Computed values

BLYP predicts that B2 LuIr (#221) has a mean atomic volume of 20 Å^3/atom. Measurements on LuIr (Pm-3m) find a volume of 18.46 Å³/atom (diffraction). HSE03 gives Cs5Cl4I (#123) a calculated bandgap energy of 4.8 eV. DFT-PBEsol predicts that zinc telluride (ZnTe) (#186) (-1% uniaxial strain along [0001]) has a cell parameter a of 4.285 Å, a c-axis length of 13.88 Å, a crystallographic density D_x of 5.809 g/cc, a nearest-neighbor distance averaged over all atoms of 2.612 Å, a shortest Zn–X distance (X in the first shell) of 2.606 Å and a maximum distance from Zn to its first-shell neighbors of 2.619 Å. Experiment gives unstrained ZnTe (zincblende, F-43m) a density of 5.636 g/cm³. DFT-PBE gives MgZnO2 (#115) a direction-averaged hole mass m_h (harmonic mean) of 0.797 m_e.